DFT results

## orthorhombic ordered PbS0.125Se0.75Te0.125 (Cmmm, No. 65)
HSE06 results
calculated band gap: 0.76 eV

## hexagonal KGaSi (P6_3/mmc, No. 194)
HSE06 results
calculated band gap: 0.73 eV

## AlSCl (R3m)
PBEsol+D3(BJ) results
calculated band gap: 3.41 eV

## Ba2Ni2Pt (P-3m1)
HSE06 results
calculated band gap: 0.00 eV

## YAlO3 perovskite, at 9 GPa
r²SCAN results
calculated band gap: 6.30 eV

## ilmenite-type ZnSnO3 (R-3), +3.6% uniaxial strain along [0001], other dimensions held
HSE06 results
calculated band gap: 3.27 eV
observed: unstrained ZnSnO3 (R-3): band gap = 3.7 eV (powder, optical absorption)

## tetragonal Ga4CN2O (I-42m, No. 121), using the Al4CN2O cell parameters
HSE06 results
calculated band gap: 3.27 eV

## tetragonal Tl2HgSiSe4 (I-42m, No. 121), (100) biaxial strain, ε = +1.5%
LDA results
calculated band gap: 0.80 eV

## tetragonal Cu2ZnSnS4 (P-42m, No. 111), biaxially strained by -3.6% in the (001) plane, cell otherwise fixed
rVV10 results
calculated band gap: 0.00 eV

## ThCr2Si2-type LaCo2P2 (I4/mmm), at 6 GPa
MN15-L results
calculated band gap: 0.00 eV
observed: LaCo2P2 (I4/mmm) at ambient pressure: band gap = 0 eV (a metal, no gap)

## orthorhombic Ti3Ta3Si4 (Amm2, No. 38)
GAM results
calculated band gap: 0.00 eV

## hexagonal WMo2Se2Te4 (P-6m2, No. 187)
DD-PBE0 results
calculated band gap: 0.84 eV

## trigonal KLiGeF6 (P312, No. 149)
PBEsol results
calculated band gap: 6.32 eV

## tetragonal LaVO4
DD-r2SCANH+SOC results
calculated band gap: 5.67 eV
observed: LaVO4 (monoclinic monazite, P21/c): band gap = 3.5 eV (powder)

## cubic NiLi7 (Fm-3m, No. 225), using the NiAg7 cell parameters
r²SCAN results
calculated band gap: 0.00 eV

## orthorhombic PdPtGe2 (Pmn2_1, No. 31)
PBEsol+DMFT results
calculated band gap: 0.00 eV